Computed values

compound & symmetry & theory & result & expt. \\
\hline
Cs2MgGe3Se8 & P212121 & revPBE+D3 & cell parameter a 7.638 Å; unit-cell parameter b 12.400 Å; unit-cell edge length c 17.731 Å & a = 7.663, b = 12.724, c = 17.772 Å (293 K, diffraction, on the paper's own axes) \\
alpha-Fe2O3 & R-3c & AM05 & cell parameter a 4.921 Å; unit-cell edge length c 13.668 Å & a = 5.035, c = 13.72 Å (corundum) \\
Laves phase CsBi$_{2}$ & Fd$\bar{3}$m & rev-vdW-DF2 & cell parameter a 9.709 Å & a = 9.746 Å (C15) \\
GdAg2 & I4/mmm & r2SCAN & cell parameter a 3.743 Å; unit-cell edge length c 9.313 Å & a = 3.728, c = 9.296 Å (MoSi2 type, X-ray diffraction) \\